DFT results

Formula; Symmetry; Case; measured; Functional; Remark; Result
GaPO4; #20; -1.6% uniaxial strain along [010]; unstrained GaPO4 (C2221): volume = 13.89 Å³/atom (diffraction); SevenNet-0 (machine-learned potential); -; volume per atom 15.0 Å^3/atom
tetragonal SrRuO3; #140; -; -; revPBE; doubtful: it includes the strain energy of another functional's geometry; E_f -1.61 eV per atom
TiSn2C3; #156; -; -; MACE-MPA-0 (machine-learned potential); -; E_f 0.96 eV per atom
ordered Sn0.5Si0.5O2; #20; -; -; DFT (PBE); -; "ρ 3.352 g cm⁻³; average nearest-neighbour interatomic distance 1.700 angstrom; unit-cell parameter a 7.425 angstrom; lattice parameter b 7.432 angstrom; c-axis length 7.570 angstrom; mean Sn-site bond distance (CN = 4) 1.952 angstrom"
Ba2SrTi3O9; #35; -3.6% biaxial strain in the (010) plane; -; rigid-ion Morse (force field); -; volume per atom 12.0 Å^3/atom
Zn5S4Se; R3m; -2.25% uniaxial strain along [11-20], other dimensions held; -; DFT (PBE); -; calculated band gap 1.44 eV
AgCrS2; R3m; spins ferromagnetic; AgCrS2 (R3m): ordered moment = 2.66 μB (for Cr, 1.5 K, neutron powder diffraction); AM05; -; largest single-site spin moment (m_max) 2.618 Bohr magnetons
Ni4Al3Pt; Im-3m; -; -; PET-OMat-S (machine-learned potential); -; E_f -0.56 eV per atom
Na5AuO2S; #123; -2.4% biaxial strain in the (001) plane; -; PET-OMAD-S (machine-learned potential); -; "strain energy 5.367 meV/atom; average of the two in-plane principal stresses (tension taken as positive) -1.930 GPa"
Sn3Si5C4Ge4; P3m1; at 2.5 GPa; -; DFT-LDA; -; density of states N(E) averaged over approximately EF ± 0.4 eV 0.150 states/eV per atom
WMoO5; #38; -; -; DFT (PBEsol); -; volume per atom 13.1 Å^3/atom
ZnO; #136; +1% biaxial strain in the (001) plane, other dimensions held; unstrained ZnO (wurtzite, P63mc): band gap = 3.2 eV; HSE06@PBE; -; calculated direct band gap 2.417 eV
Ti2YScO6; #156; at 4.5 GPa; -; DFT (PBE); -; volume per atom 11.1 Å^3/atom
NiPb3P4; #121; -; -; DFT-LDA; -; volume per atom 23.5 Å^3/atom
TiGe; #194; started as NiAs type; -; DFT (r2SCAN); doubtful; density of states N(E) averaged over approximately EF ± 0.2 eV 0.352 states/eV per atom
Ti3O5; #12; -0.5% biaxial strain in the (100) plane; -; DFT (r2SCAN); -; "strain energy 0.611 meV/atom; average of the two in-plane principal stresses (tension taken as positive) -1.647 GPa"
MgIn2SnO6; #187; -; -; MACE-MPA-0 (machine-learned potential); without LO-TO splitting; top zone-centre optical mode 618 cm⁻¹
Cu3Au-type SnNi3; -; -; volume = 13.03 Å³/atom (diffraction); PET-OMat-S (machine-learned potential); -; volume per atom 12.9 Å^3/atom
KBiO2; #166; at 2.5 GPa; -; HSE06@PBE; -; calculated direct band gap 2.876 eV
ordered Ta0.5Nb0.5N; #164; -; -; DFT (PBEsol); -; volume per atom 10.6 Å^3/atom
CoFeNi6; Cmmm; -; -; DFT (PBEsol); -; net spin moment 1.06 μ_B/atom
BiSb3Te6; #160; +2.4% uniaxial strain along [1-100], other dimensions held; -; PBE+D3(BJ); -; "strain energy 4.344 meV/atom; uniaxial stress (tension positive) 1.778 GPa"
ScSb2FeO6; #160; -; -; DFT (r2SCAN); -; "reciprocal of the direction-averaged inverse hole effective mass 1.267 m₀; largest single-site spin moment (m_max) 4.106 Bohr magnetons"
MgCd4Se2Te3; I-4m2; +1.5% uniaxial strain along [110], other dimensions held; -; DFT-LDA; -; electron effective mass m* 0.06 m₀
ordered PbS0.5Se0.5; #166; -; -; rev-vdW-DF2; -; relative energy E_rel (reference: Amm2 structure) -46.96 meV/atom
Al2NP; #156; -; -; PET-MAD-S 1.6 (machine-learned potential); -; volume per atom 14.9 Å^3/atom
HfSeS; #164; -3% biaxial strain in the (0001) plane; -; PBE+D3(BJ); doubtful; strain energy 19.14 meV/atom
SnGeO4; Pmn21; +0.5% uniaxial strain along [100]; -; DFT (PBE); -; "reciprocal of the direction-averaged inverse hole effective mass 1.506 m₀; strain energy 0.256 meV/atom; uniaxial stress (tension positive) 1.547 GPa"
MoSSe; -; free-standing 2D crystal; -; DFT (PBE); doubtful; VBM depth below vacuum 6.00 eV
ordered Sn0.25Si0.75; #160; +0.5% uniaxial strain along [11-20]; -; PET-OMAD-S (machine-learned potential); -; "strain energy 0.148 meV/atom; uniaxial stress (tension positive) 0.436 GPa"
TaAl; #123; -; -; DFT (r2SCAN); -; volume per atom 16.6 Å^3/atom
VCr3B3C; Amm2; +0.8% biaxial strain in the (001) plane; -; DFT (PBEsol); -; "longest V–neighbour distance in the first coordination sphere 2.265 angstrom; perpendicular strain ε⊥ along the (001) normal -0.477 %"